First-principles data

Q: What does HISS give for HfZr2VN4 (Cm) (-1.5% uniaxial strain along [100])?
A: The largest atomic spin magnetic moment is 2.014 Bohr magnetons.

Q: What does HISS give for Sc₄AgNi₂Hg (R-3m)?
A: The V/N is 18.3 Å^3/atom.

Q: What does DFT (r2SCAN) give for Nb2Co4AlGa (P4/mmm) (P4/mmm order with 67% unlike pairs)?
A: The net magnetization is 0.51 Bohr magnetons per atom.

Q: What does MACE-MPA-0 (machine-learned potential) give for SmYCo (Immm) (+1% biaxial strain in the (100) plane)?
A: The strain energy per atom is 1.081 meV per atom and the average in-plane stress (tensile positive) is 0.674 GPa.

Q: What does OFR2 give for Hf₃NbAl₁₂ (Im-3m)?
A: The spectral reflectance at 589 nm is 49.54 %, the index of refraction at 589 nm is 2.749, the Im(ñ) at 589 nm is 2.782, the index of refraction at 193 nm is 1.062 and the Im(ñ) at 193 nm is 2.769.

Task: estimate the DFT (PBEsol) result for wurtzite ZnSe (uniaxial [1-100] strain of -1.5%).
Answer: V/N 22.2 Å^3/atom
Experimentally, unstrained ZnSe (P63mc) has a volume of 22.39 Å³/atom (diffraction).

Q: What does DFT (r2SCAN) give for 2H-InAs (under +6.75% shear between [0001] and [1-100])?
A: The avg. NN distance rNN is 2.633 Å, the shortest bond length from As to its first coordination sphere is 2.631 Å and the d_max from As to its first coordination shell is 2.664 Å.

Task: estimate the DFT (r2SCAN) result for BiSb₃Te₆ (C2/c) (remark: doubtful: it includes the strain energy of another functional's geometry).
Answer: energy per atom referenced to the Imm2 atomic arrangement 4.514 meV per atom